Crystal, Symmetry, System, Method, Remark, Result, measured
Cd2HgS2Se, "Imm2, orthorhombic", -, PET-MAD-S 1.6 (machine-learned potential), -, bulk modulus 55 GPa, -
NbFeB, P-62m, -, DFT (LDA), -, density of states within about 0.2 eV of the Fermi level 0.675 states/eV per atom, -
Al2SeS, -, isolated sheet, DFT (LDA), -, ionization potential 6.06 eV, -
CaCu5-type LaCu5, -, -, DFT-r2SCAN, -, volume 15.6 Å³ per atom, -
Pb4SeS3, Pm-3m, -, MACE-MPA-0 (machine-learned potential), without LO-TO splitting, top optical phonon 100 cm⁻¹, -
HgCdSe2, "P3m1, trigonal", at the lattice parameters of HgZnSe2, PET-OMat-S (machine-learned potential), without LO-TO splitting, top optical phonon 206 cm⁻¹, -
h-BN, -, "biaxial ε∥ = -1.5%, (0001) plane", GW (G₀W₀@PBE), -, calculated smallest direct gap 5.307 eV, "BN (hexagonal (h-BN), P63/mmc): smallest direct gap 6.4 eV (film, 300 K, photocurrent spectroscopy)"
tungstenite (WS2), "P63/mmc, hexagonal", "biaxial ε∥ = -1.5%, (0001) plane", GFN1-xTB (tight binding), without LO-TO splitting, top optical phonon 458 cm⁻¹, "WS2 (P63/mmc): highest zone-centre phonon 438 cm⁻¹ (at 300 K, by infrared reflectance, on a pressed pellet)"
Mg2TiGeO6, "R3, rhombohedral", "biaxial ε∥ = -2%, (0001) plane", DFT (LDA), -, "energy relative to the unstrained cell 11.35 meV/atom; mean in-plane stress, positive in tension -9.179 GPa", -
B4N3P, R-3m, +4.5% shear strain between [1-100] and [11-20], PBE+D3(BJ), -, calculated band gap 2.24 eV, -
high quartz (SiO2), -, -, DFT-r2SCAN, -, lattice constant a 5.059 Å; lattice constant c 5.541 Å; density 2.437 g/cm³; mean distance to the nearest neighbour 1.608 Å; shortest distance from O to its first shell of neighbours 1.608 Å; longest distance from O to its first shell of neighbours 1.608 Å, "a = 4.999, c = 5.459 Å (β-quartz), density 2.53 g/cm³ (β-quartz, high-temperature form)"
SnGeSi2O8, "Pm, monoclinic", "biaxial ε∥ = +1%, (010) plane", DFT (LDA), -, volume 9.1 Å³ per atom, -
SrMgH4, "Cmc21, orthorhombic", at 2 GPa, r2SCAN+D3(BJ), -, volume 11.6 Å³ per atom, -
Pb2ZrTiO6, "R3m, rhombohedral", -, RPBE, doubtful: it includes the strain energy of another functional's geometry, energy relative to the Amm2 structure 2.30 meV/atom, -
Ru5Pt, "P-6m2, hexagonal", -, MACE-MPA-0 (machine-learned potential), -, elastic constant C44 139.5 GPa; Poisson's ratio (Hill average) 0.271; longitudinal speed of sound in a polycrystal 6.364 km/s; transverse speed of sound in a polycrystal 3.567 km/s; elastic Debye temperature 488.9 K, -
rock-salt HfC, "Fm-3m, cubic", -, DFT (LDA), -, density of states within about 0.2 eV of the Fermi level 0.144 states/eV per atom; shear modulus (Hill average) 197.4 GPa; Young's modulus (Hill average) 475.6 GPa; elastic constant C11 580.9 GPa; elastic constant C12 111.7 GPa; elastic constant C44 175.9 GPa, "shear modulus 186 GPa (average shear modulus), Young's modulus 425 GPa (face-centered cubic), C11 500 GPa, C12 114 GPa (B1 NaCl, 298 K), C44 180 GPa (B1 NaCl, 298 K)"